DFT results

Compound & Symmetry & Case & expt. & Method & Remark & Result \\
\hline
Mo$_6$Ta & R$\bar{3}$m & (10$\bar{1}$1) slab, slab thickness = 7.6 Å & - & r2SCAN & - & surface formation energy 3.3 J/m² \\
Ti$_6$GeSi$_2$ & P31m & neutral vacant germanium site (Vac$_{Ge}$), simulation box of 54 atoms & - & N12 & - & average DOS within approximately ±0.4 eV of the Fermi level 0.866 states/eV per atom \\
RuNbZrC & P$\bar{6}$m2 & (11$\bar{2}$0) slab, slab thickness = 4.7 Å & - & r2SCAN & - & surface formation energy 2.4 J/m² \\
SrSiAs$_2$ & - & (110) surface slab, thickness t ≈ 10 Å (ordered-cell indices), P substitution at the outermost As sites & - & WC & - & computed minimum vertical band gap 1.476 eV \\
ZrY$_2$As$_3$ & I4/mmm & (110) slab, slab thickness = 11.3 Å & - & r2SCAN & - & vacuum work function 3.5 eV \\
AuPd$_5$Mg$_4$ & P4/mmm & (110) slab, slab thickness = 9.1 Å & - & HSE03 & doubtful & average DOS within approximately ±0.2 eV of the Fermi level 0.333 states/eV per atom \\
AuRhZr & I4mm & (100) slab, slab thickness = 8.5 Å & - & MGGAC & - & average DOS within approximately ±0.2 eV of the Fermi level 0.612 states/eV per atom \\
HgSnS$_2$ & P$\bar{1}$ & (100) slab, slab thickness = 3.7 Å & - & LDA & - & vacuum work function 5.8 eV \\
CuCoTi$_6$ & I4/mmm & (100) slab, slab thickness = 6.3 Å & - & r2SCAN & - & average DOS within approximately ±0.2 eV of the Fermi level 1.258 states/eV per atom \\
Ga$_2$In$_2$PAs$_3$ & Pm & neutral arsenic antisite on the indium site (As$_{In}$) (site 2 of 4), 32-atom supercell, elemental reference states & - & PBEsol & - & defect formation energy 1.5 eV \\
Sn$_4$CuAuPd$_2$ & - & (10$\bar{1}$0) surface slab, ~11 Å thick & - & r2SCAN & - & average DOS within approximately ±0.2 eV of the Fermi level 0.480 states/eV per atom \\
PbCrO4 & I41/a & - & PbCrO4 (P21/c): volume 14.67 Å³/atom (diffraction) & PBEsol & - & volume 14 Å^3/atom \\
PdLi$_2$Br$_6$ & P$\bar{3}$1m & ultrathin sheet, 3L & - & LDA & - & cleavage energy E$_{cl}$ 0.1 J/m² \\
GeS$_2$ & I$\bar{4}$2d & manganese replacing germanium (Mn$_{Ge}$), 1 of 10 replaced & - & r2SCAN & - & substitution energy 0.4 eV \\
TaSn & P213 & - & - & SevenNet-0 (machine-learned potential) & - & volume 20 Å^3/atom \\
InNi$_4$Zr & F$\bar{4}$3m & - & - & rev-vdW-DF2 & - & average DOS within approximately ±0.4 eV of the Fermi level 0.837 states/eV per atom \\